6H-germanium carbide, neutral C_{Ge} center (site 1 of 3), 36-atom supercell; mBJ; calculated maximum gap around the Fermi energy 2.652 eV; calculated occupied-unoccupied gap 2.652 eV
N-phase sodium niobium oxide; HSE06+D3(BJ); calculated maximum gap around the Fermi energy 4.236 eV; calculated occupied-unoccupied gap 4.236 eV [experimental value: NaNbO3 (Pbcm): band gap 3.4 eV (photoconductivity)]
WMoSe2Te2 in P3m1; r²SCAN+rVV10; calculated maximum gap around the Fermi energy 0.626 eV; calculated occupied-unoccupied gap 0.626 eV
CdMgZn2Se2Te2 in Cmm2; HSE06@PBE; calculated maximum gap around the Fermi energy 1.689 eV; calculated occupied-unoccupied gap 1.689 eV
orthorhombic perovskite BTO, Sr_{Ba} center, 1 in every 6 substituted; GGA-PBE; calculated maximum gap around the Fermi energy 2.140 eV; calculated occupied-unoccupied gap 2.140 eV [experimental value: undoped BaTiO3 (perovskite, P4mm): band gap 3.3 eV (approximate)]
chalcopyrite silver gallium telluride; r²SCAN; calculated maximum gap around the Fermi energy 0.715 eV; calculated occupied-unoccupied gap 0.715 eV [experimental value: band gap 1.32 eV]
Be2Zn3Se2Te3 in Cm; r²SCAN; calculated maximum gap around the Fermi energy 1.286 eV; calculated occupied-unoccupied gap 1.286 eV
InGaO3 in R32, N substituting for O (next to 2 Ga and 2 In), 8.33% N; revPBE; calculated maximum gap around the Fermi energy 0.640 eV; calculated occupied-unoccupied gap 0.029 eV [experimental value: undoped InGaO3 (β-Ga2O3 type, C2/m): band gap 3.3 eV (approximate)]
MgCdZn2S4 in Amm2; HSE06; calculated maximum gap around the Fermi energy 3.112 eV; calculated occupied-unoccupied gap 3.112 eV
Ge7Sn in Pmn21; PBE0 (remark: doubtful); calculated maximum gap around the Fermi energy 0.306 eV; calculated occupied-unoccupied gap 0.306 eV [experimental value: Ge7Sn (alloy, Fd-3m): band gap 0.49 eV (film, 4 K, photoluminescence peak)]
MgZnO2 in R-3m; r²SCAN+D3(BJ); calculated maximum gap around the Fermi energy 2.713 eV; calculated occupied-unoccupied gap 2.713 eV [experimental value: Mg0.5Zn0.5O (alloy): band gap 4.5 eV (film)]
CdZnGa4O8 in F-43m, neutral V_{O} center (next to 1 Cd and 3 Ga), 28-atom supercell; GGA-PBEsol; calculated maximum gap around the Fermi energy 0.942 eV; calculated occupied-unoccupied gap 0.942 eV
aluminum nitride in Cmc21, with +3% equibiaxial strain applied parallel to (10-10); HSE06; calculated maximum gap around the Fermi energy 5.129 eV; calculated occupied-unoccupied gap 5.129 eV [experimental value: unstrained AlN (phase not stated): band gap 6.2 eV (extrapolated to 0 K, Varshni fit)]
matlockite-type BaFCl in P4/nmm; HSE06@PBE; calculated maximum gap around the Fermi energy 6.821 eV; calculated occupied-unoccupied gap 6.821 eV
In2Ga3N5 in R3m; PBE+D3(BJ); calculated maximum gap around the Fermi energy 0.209 eV; calculated occupied-unoccupied gap 0.209 eV [experimental value: In2Ga3N5 (alloy, P63mc): band gap 2.05 eV (film, optical transmission)]
Na2PtC2 in P-3m1, neutral V_{Pt} center, 30-atom supercell; HSE06@PBE; calculated maximum gap around the Fermi energy 1.314 eV; calculated occupied-unoccupied gap 1.314 eV